Calculated properties

formula  symmetry  system  functional  calculated energy band gap [eV]  measured
ordered Al0.25Ga0.75BNP  P-6m2  -  HSE06@PBE  0.6  -
ZnHgPbTe3  P3m1  -  r²SCAN  0.8  -
Ga2S2Se  P-3m1  -  HSE  0.0  -
SiO2  C2/c  -  HSE06@PBE  7.4  SiO2 (phase not stated): band gap = 9.0 eV (indirect)
spinel cadmium chromium selenide  -  -  WC  0.4  band gap = 1.3 eV (300 K)
W3GeSi5  Fmm2  -2% uniaxial strain along [001]  LAK  0.0  -
ordered Ge2.5Si0.5N4  Pm  +2% strain along the [001] axis, no transverse cell relaxation  HSE06@PBE  3.4  -
anhydrite (calcium sulfate)  -  (010) plane strained biaxially by -4.5%  HSE06@PBE  8.5  -